Ca6PtAg [Amm2], +2.25% uniaxial strain along [010] | PET-OMAD-S (machine-learned potential) | atomic volume: 31.1 Å^3/atom
Sr$_{6}$GeO$_{8}$ [Fm$\bar{3}$m] | rigid-ion Morse (force field) | atomic volume: 17.0 Å^3/atom
CdSn2ZnO4 [Pm] | HSE06 | atomic volume: 15.7 Å^3/atom
RuIrGa$_{2}$ [Fm$\bar{3}$m] | PET-OMAD-S (machine-learned potential) | atomic volume: 13.5 Å^3/atom
BTaO$_{4}$ [F$\bar{4}$3m] | r2SCAN | calculated minimum direct band gap: 5.382 eV
In$_{6}$P$_{3}$BiSb$_{2}$ [P3m1] | HSE06 | atomic volume: 30.6 Å^3/atom
hafnium dioxide [C2/m] | r2SCAN (remark: doubtful: two programs disagree under PBEsol) | ν (Hill average): 0.363 | polycrystalline longitudinal sound velocity: 5.731 km s⁻¹ [experiment: HfO2 (phase not stated): Poisson's ratio = 0.25 (bulk value)]
grumiplucite (HgBi$_{2}$S$_{4}$) | HSE06 | a: 14.62 angstrom | b-axis lattice constant: 4.075 angstrom | lattice parameter c: 14.25 angstrom | calculated density: 6.673 g/cm³ | mean NN distance: 2.484 angstrom | angle β between the conventional lattice vectors a and c: 118.9 deg [experiment: a = 14.168, b = 4.053, c = 13.972 Å (powder X-ray diffraction, on the paper's own axes), density = 7 g/cm³ (grumiplucite, calculated from X-ray cell)]
YScAl$_{2}$N$_{4}$ [P4/mmm] | PET-OMat-S (machine-learned potential) | E$_{f}$: -1.21 eV atom⁻¹
Sc4Sb3Se [Pm-3m] | r2SCAN | E$_{f}$: -1.30 eV atom⁻¹
stannic sulfide [R$\bar{3}$m] | r2SCANh | calculated minimum direct band gap: 2.174 eV [experiment: SnS2 (P-3m1): smallest direct gap = 2.88 eV (optical measurement)]
Sc$_{6}$Li$_{2}$CdGa$_{3}$ [Immm] | vdW-DF2 (remark: doubtful: it includes the strain energy of another functional's geometry) | mixing energy relative to Sc$_{2}$CdGa and Sc$_{2}$LiGa in the Fm$\bar{3}$m structure: -6.405 meV per atom
AgF2H [P63/mmc], +3% shear strain between [1-100] and [0001] | r2SCAN+D3(BJ) | calculated energy band gap: 2.00 eV
AgNiAu$_{3}$Sn [R3m] | PBEsol (remark: doubtful: the cell and its end members may not have kept one structure) | mixing energy relative to AgNi$_{4}$Sn and AgAu$_{4}$Sn in the F$\bar{4}$3m structure: 21.27 meV per atom
Ga5P2As3 [I-4m2] | PBEsol | atomic volume: 21.6 Å^3/atom
LuZr3 [Pmm2] | sX-LDA (remark: doubtful: the average over energy may be far from the value at the Fermi level itself, and can even change the other way) | electronic DOS in a window of about ±0.2 eV centered on the Fermi energy: 0.700 states/eV per atom | average v$_{F}$: 3.216 10⁵ m/s
Si$_{2}$S$_{3}$O [C2], biaxial ε$_{∥}$ = +1%, (010) plane | PET-OMAD-S (machine-learned potential) | E(ε) − E(0): 0.981 meV per atom | mean in-plane stress σ$_{∥}$ (positive = tensile): 0.783 GPa
Ni$_{3}$Ag [Pm$\bar{3}$m] | PBEsol | net spin moment: 0.37 μB per atom
Fe$_{7}$Co [Im$\bar{3}$m] | LDA | atomic volume: 10.5 Å^3/atom
YGa4AlN6 [P3m1] | SevenNet-l3i5 (machine-learned potential) | atomic volume: 12.6 Å^3/atom
RuNi [R$\bar{3}$m] | LDA | atomic volume: 11.8 Å^3/atom
NbRh [P4/mmm], applied [100]–[001] shear of +1.2% | r2SCAN | electronic DOS in a window of about ±0.2 eV centered on the Fermi energy: 0.787 states/eV per atom | average v$_{F}$: 6.294 10⁵ m/s | E(ε) − E(0): 0.746 meV per atom | stress in shear: 1.270 GPa
K2CdSnS4 [I-42m], +0.5% biaxial strain in the (110) plane | r2SCAN | a: 7.809 angstrom | lattice parameter c: 6.796 angstrom | calculated density: 3.507 g/cm³ | mean NN distance: 2.662 angstrom | minimum first-shell coordination distance d$_{min}$ of Cd: 2.600 angstrom | largest Cd–ligand distance in the first coordination shell: 2.602 angstrom [experiment: unstrained K2CdSnS4 (monoclinic): density = 3.209 g/cm³ (X-ray density)]
Na2MgHgF6 [R3] | HSE06 | calculated minimum direct band gap: 5.092 eV